Computed values

With Tersoff (force field), we obtain for 4H diamond (carbon) (space group P63/mmc) (uniaxial [0001] strain of +1.6%) an average volume per atom of 5.8 A^3/atom. In experiments on unstrained C (Fd-3m), the volume is 5.67 Å³/atom (313 K, diffraction).
Calculations on AgMnVF6 (space group C2) with PBE+U yield a formation energy of -2.70 eV atom⁻¹.
With PBEsol, we obtain for Au4AgIn2Sn (space group Pmm2) (-2.25% uniaxial strain along [100]) a DOS within ~0.2 eV of EF of 0.318 states/eV per atom, an E_strain of 1.407 meV atom⁻¹ and an applied uniaxial stress (σ > 0 for tension) of -0.997 GPa.
With revPBE, we obtain for WHfO4 (space group Cmmm) a formation energy of -2.44 eV atom⁻¹.